{"compound": "Si2GeSn", "space_group": "P-4m2", "system": "-2.4% biaxial strain in the (001) plane", "method": "GFN1-xTB (tight binding)", "strain energy per atom [meV per atom]": 8.807, "average in-plane stress (σxx + σyy)/2 (tensile > 0) [GPa]": -2.342}
{"compound": "K4MoCO6", "space_group": "C2", "method": "DFT (r2SCAN)", "V/N [A^3/atom]": 16.9}
{"compound": "Co4HfZrSi4", "space_group": "P4/mmm", "system": "+3.6% uniaxial strain along [110]", "method": "DFT (PBEsol)", "V/N [A^3/atom]": 13.3}
{"compound": "tungsten disulphide", "space_group": "P63/mmc", "system": "biaxially strained by -2.4% in the (0001) plane", "lab value": "unstrained WS2 (P63/mmc): band gap 1.49 eV (scanning tunnelling spectroscopy)", "method": "GW (G0W0 from LDA)", "theoretical band-gap energy [eV]": 1.41}
{"compound": "PdPtSi2", "space_group": "Pmc21", "system": "fixed PdNiSi2 cell", "method": "RPBE", "DOS within ~0.2 eV of EF [states/eV per atom]": 0.230}
{"compound": "Zr3Ga2", "space_group": "P4/mbm", "system": "fixed Nb3Ga2 cell", "method": "DFT-LDA", "DOS within ~0.2 eV of EF [states/eV per atom]": 0.937}
{"compound": "HfVS4", "space_group": "P-3m1", "system": "biaxially strained by -1% in the (0001) plane", "method": "DFT (PBE)", "magnetic moment per atom [μB/atom]": 0.17}
{"compound": "Hf3Si4C3Ge4", "space_group": "R3m", "method": "DFT (PBEsol)", "remark": "doubtful: it includes the strain energy of another functional's geometry", "formation energy from the elements [eV atom⁻¹]": 0.18}
{"compound": "pyrochlore Dy2Hf2O7", "system": "under uniaxial strain of +1.5% in the [110] direction", "method": "DFT (PBEsol)", "V/N [A^3/atom]": 12.9}
{"compound": "NaScFe2O4", "space_group": "P4/mmm", "method": "DFT (PBE)", "a-axis length [angstrom]": 3.795, "lattice parameter c [angstrom]": 6.296, "D_calc [g cm⁻³]": 4.462, "mean nearest-neighbor separation [angstrom]": 2.042}
{"compound": "Ga2ScAlO6", "space_group": "P4/mmm", "method": "MACE-MPA-0 (machine-learned potential)", "remark": "without LO-TO splitting", "highest-frequency Γ mode without LO–TO splitting [cm^-1]": 755}
{"compound": "hexagonal palladium silicide", "system": "under uniaxial strain of +2.4% in the [1-100] direction", "method": "LDA (VWN)", "DOS within ~0.2 eV of EF [states/eV per atom]": 0.212}
{"compound": "ordered PdTe0.5Se1.5", "space_group": "P21", "system": "biaxially strained by +2.4% in the (010) plane", "method": "DFT (PBEsol)", "maximum first-shell Se–neighbour separation r_max [angstrom]": 2.711, "lattice strain Δd/d0 of the (010) planes [%]": -2.379}
{"compound": "A-type lanthanum(III) oxide", "method": "DFT (PBE)", "VRH shear modulus G [GPa]": 37.13, "E_VRH [GPa]": 100.6, "C11 [GPa]": 198.2, "C12 [GPa]": 118.0, "C13 [GPa]": 77.65}
{"compound": "BC8 germanium", "system": "external pressure of 8 GPa", "lab value": "Ge (δ, cubic, Ia-3): density 5846 kg/m³ (metastable, decompressed from high pressure)", "method": "DFT (PBEsol)", "D_calc [g cm⁻³]": 6.378, "mean nearest-neighbor separation [angstrom]": 2.406, "min. NN distance for Ge [angstrom]": 2.406}
{"compound": "Tl2Ga2Se3Te", "space_group": "P3m1", "method": "MACE-MPA-0+D3(BJ) (machine-learned potential)", "VRH shear modulus G [GPa]": 10.38, "E_VRH [GPa]": 27.59, "C11 [GPa]": 53.67, "C12 [GPa]": 22.90, "C13 [GPa]": 14.60, "C33 [GPa]": 37.21}